zinc telluride (ZnTe) by DFT (PBEsol) → atomic volume 27.9 Å^3/atom [experiment: volume = 28.22 Å³/atom (diffraction)]